MACE-MPA-0 (machine-learned potential) run on Ni4GeSi3 (P21), at 4 GPa finished: volume = 12 Å³/atom
GGA-PBEsol run on hexagonal S₂ScTl (P6₃/mmc, No. 194), +2% (0001) biaxial strain finished: volume = 23 Å³/atom
GGA-PBE run on trigonal ordered Ga₀.₅Al₀.₅Sb (P3m1, No. 156) finished: volume = 30 Å³/atom
GGA-PBEsol run on δ′-NNb, under an applied pressure of 15 GPa finished: volume = 10 Å³/atom; vs experiment: NNb (P63/mmc) at ambient pressure: volume = 10.55 Å³/atom (diffraction)